DFT results

MgCd3SeTe3 in P3m1 (-3.6% biaxial strain in the (0001) plane) was studied in DFT-LDA, where its energy relative to the unstrained cell equals 22.11 meV/atom and its mean in-plane stress, positive in tension equals -2.925 GPa.
Within DFT (PBEsol), trigonal Cs₃BiAs₆Se₁₂ in P3̄ is found to have a mean electron effective mass of 0.30 m_e.
Within DFT (PBEsol), cubic AgNi₄Sn in F4̄3m is found to have a formation energy of 0.01 eV/atom.
Within r2SCAN+SOC, triclinic ordered Ta₁.₅Nb₀.₅Ru in P1̄ (remark: doubtful: it includes the strain energy of another functional's geometry) is found to have an energy relative to the Amm2 order of -1.414 meV/atom.
Within r2SCAN meta-GGA, D019 WIr₃ (+0.8% (112̄0) biaxial strain) is found to have a volume of 14.7 Å³/atom. When unstrained WIr3 (P63/mmc) is measured, the volume is 14.35 Å³/atom (diffraction).
orthorhombic Cd₃Be₂S₅ in Imm2 (lattice parameters set to Cd₃Be₂Se₅ values) was studied in DFT (PBEsol), where its bulk modulus equals 36 GPa.
Within MN15-L, Co2NiAl2 in R3m is found to have a density of states within about 0.2 eV of the Fermi level of 0.820 states/eV per atom, a spin polarisation near the Fermi level of -64.84 % and a largest spin moment on one atom of 1.775 μB.
rhombohedral manganese ditelluride (MnTe₂) in R3̄m (-1.6% (0001) biaxial strain) was studied in r2SCAN+rVV10, where its density of states within about 0.2 eV of the Fermi level equals 0.419 states/eV per atom, its spin polarisation near the Fermi level equals 65.40 %, its largest spin moment on one atom equals 3.628 μB, its energy relative to the unstrained cell equals 3.234 meV/atom and its mean in-plane stress, positive in tension equals -1.181 GPa. In experiments on unstrained MnTe2 (pyrite, Pa-3), the ordered moment is 5 μB (for Mn).
rhombohedral KInSe₂ in R3̄m (lattice parameters set to AgInSe₂ values) was studied in DFT (PBEsol), where its shear modulus (Hill average) equals 30.67 GPa, its Young's modulus (Hill average) equals 83.30 GPa, its elastic constant C11 equals 142.7 GPa, its elastic constant C12 equals 74.34 GPa and its elastic constant C13 equals 88.57 GPa.
Within r2SCAN meta-GGA, orthorhombic Al₂SSe₂ in Immm is found to have a formation energy of -0.92 eV/atom.
tetragonal Nb₉AsO₂₅ in P4/n (ε_[110] = -3%, uniaxial) was studied in HSEsol, where its computed band gap equals 3.70 eV.
Within DFT-LDA, AlB2-type tantalum diboride in P6/mmm is found to have a reflectance at 589 nm of 69.38 %, a refractive index at 589 nm of 2.123, an extinction coefficient at 589 nm of 4.240, a refractive index at 193 nm of 2.221 and an extinction coefficient at 193 nm of 2.015.
orthorhombic WAlO₄ in Cmmm (+0.75% (001) biaxial strain) was studied in DFT (PBEsol), where its computed band gap equals 0.00 eV.
Within HSE06 hybrid DFT, tetragonal MnFe₂PdPt₂ in P4mm (remark: not the ground state; doubtful: the cell isn't fully relaxed) is found to have a formation energy of -0.54 eV/atom.
Within DFT (PBEsol), trigonal Co₂Ga₂Ge in P3̄m1 (+2% (0001) biaxial strain) is found to have a volume of 13.7 Å³/atom.
Within DFT (PBEsol), PuPt2 in Fd-3m is found to have a volume of 18.3 Å³/atom. As measured, PuPt2 (Fd-3m) has a volume of 18.53 Å³/atom (diffraction).